We ran DFT-r2SCAN on Nb2CSn MAX phase (P63/mmc) (remark: without LO-TO splitting) and found that its top zone-centre optical mode is 621 cm⁻¹.

When ordered Cd0.2Hg0.8S (I-4m2, no. 119) is calculated with Stillinger-Weber (force field), the polycrystalline shear modulus in the Voigt-Reuss-Hill approximation is 27.25 GPa, the Young's modulus (Voigt–Reuss–Hill average) is 71.99 GPa, the C11 is 106.4 GPa, the C12 is 40.92 GPa, the C13 is 53.17 GPa and the C33 is 95.53 GPa.

When CoCuInAl (P4mm, no. 99) is calculated with PET-OMat-S (machine-learned potential), the formation energy from the elements is -0.14 eV atom⁻¹.

We ran r²SCAN+rVV10 on Hf2TaC3 (C2/m, no. 12) (C2/m-ordered, unlike-pair fraction 50%) (remark: doubtful: it includes the strain energy of another functional's geometry) and found that its formation energy from the elements is -1.07 eV atom⁻¹.

When InAlNSb (R3m, no. 160) ((0001) in-plane biaxial strain of -2%) is calculated with DFT (LDA), the theoretical Eg is 0.00 eV.

When ordered ZnS0.8Te0.2 (R-3m, no. 166) is calculated with DFT-PBEsol, the theoretical Eg is 0.00 eV.

When CoNi3Ge4 (R3) is calculated with BLYP, the V/N is 14.6 A^3/atom.

We ran DFT-PBEsol on PdRuSi (P-62m, no. 189) and found that its ρ_calc is 9.508 g/cm^3, its avg. NN distance rNN is 2.403 angstrom, its cell length a is 6.235 angstrom, its lattice constant c is 3.666 angstrom and its average distance from the Ru site to its 4 nearest neighbors is 2.394 angstrom.

We ran rev-vdW-DF2 on ordered Si0.5Ge0.5C (P-6m2, no. 187) ((10-10) in-plane biaxial strain of -1.5%) and found that its lattice constant c is 6.829 angstrom, its ρ_calc is 3.525 g/cm^3, its avg. NN distance rNN is 1.817 angstrom, its distance from carbon to the closest atom in its first coordination shell is 1.816 angstrom, its largest C–ligand distance in the first coordination shell is 1.828 angstrom and its lattice strain perpendicular to the (10-10) planes is 0.519 %.

We ran Tersoff (force field) on ordered Si0.5Ge0.5 (Pmma, no. 51) (remark: without LO-TO splitting) and found that its top zone-centre optical mode is 511 cm⁻¹. Measurements on Si0.5Ge0.5 (diamond-type random alloy, Fd-3m) find a highest zone-centre phonon of 490 cm⁻¹ (film, 300 K, Raman scattering).

When Ti2SSe2Te (P3m1, no. 156) is calculated with rev-vdW-DF2, the DOS near EF (about ±0.2 eV) is 0.557 states/eV per atom.

We ran DFT-r2SCAN on ordered Ta0.5Nb0.5C (P-6m2, no. 187) and found that its ρ_calc is 9.443 g/cm^3, its avg. NN distance rNN is 2.132 angstrom, its cell length a is 3.693 angstrom, its lattice constant c is 4.436 angstrom and its average distance from the C site to its 4 nearest neighbors is 2.153 angstrom.

We ran vdW-DF on KYCo2O6 (P4/mmm, no. 123) and found that its DOS near EF (about ±0.2 eV) is 0.649 states/eV per atom, its spin polarisation in the vicinity of the Fermi level is -39.17 % and its largest on-site spin moment is 1.295 Bohr magnetons.

We ran PBE+D3(BJ) on ScTaCl8 (P2, no. 3) ((001) in-plane biaxial strain of -1%) (remark: doubtful) and found that its V/N is 26.2 A^3/atom.

We ran DFT (LDA) on ordered Si0.25Ge0.75 (R3m, no. 160) and found that its V/N is 21.2 A^3/atom.

When Li2SrTa2O7 (I4/mmm, no. 139) is calculated with HSE06@PBE, the theoretical lowest direct bandgap is 4.459 eV. Experimentally, Li2SrTa2O7 (Cmcm) has an optical gap of 3.9 eV (roughly, at an unstated temperature, by diffuse reflectance, on a powder).

We ran DFT-PBE on fluorite CdF2 (Fm-3m, no. 225) (pressure: 8 GPa) and found that its theoretical lowest direct bandgap is 3.707 eV. In experiments on CdF2 (Fm-3m) at ambient pressure, the smallest direct gap is 8.7 eV.

When TaWS3Se (P3m1, no. 156) ((0001) in-plane biaxial strain of -2%) is calculated with PBE+D3(BJ), the DOS near EF (about ±0.2 eV) is 0.453 states/eV per atom, the strain energy is 13.53 meV/atom and the direction-averaged in-plane stress σip (positive for tension) is -5.717 GPa.

When LiBiO3 (R3c) is calculated with DFT-PBEsol, the V/N is 11.6 A^3/atom.

We ran rev-vdW-DF2 on PbGe2C (P3m1, no. 156) (pressure: 1 GPa) and found that its cell length a is 3.237 angstrom, its lattice constant c is 8.524 angstrom, its ρ_calc is 7.823 g/cm^3, its avg. NN distance rNN is 2.240 angstrom, its distance from carbon to the closest atom in its first coordination shell is 1.956 angstrom and its largest C–ligand distance in the first coordination shell is 1.956 angstrom.

We ran DFT-PBE on Ag2CoSnO4 (C2/m, no. 12) (ferromagnetic (110) planes stacked antiferromagnetically) and found that its largest on-site spin moment is 2.467 Bohr magnetons and its total energy with respect to the ferromagnetically initialised solution is -19.37 meV per Co atom.

We ran DFT-PBEsol on α-NiS (P63/mmc, no. 194) ((11-20) in-plane biaxial strain of -1.2%) (remark: without LO-TO splitting) and found that its top zone-centre optical mode is 296 cm⁻¹. In the lab, unstrained NiS (R3m) shows a highest zone-centre phonon of 370 cm⁻¹ (Raman).

When Zn2SSe (P-4m2) is calculated with rev-vdW-DF2, the V/N is 21.7 A^3/atom.

We ran Tersoff (force field) on 3C-SiC (F-43m, no. 216) and found that its bulk modulus K is 224 GPa. Experiment gives it a bulk modulus of 221 GPa (zinc-blende (B3, 3C), powder, 300 K, in situ synchrotron XRD).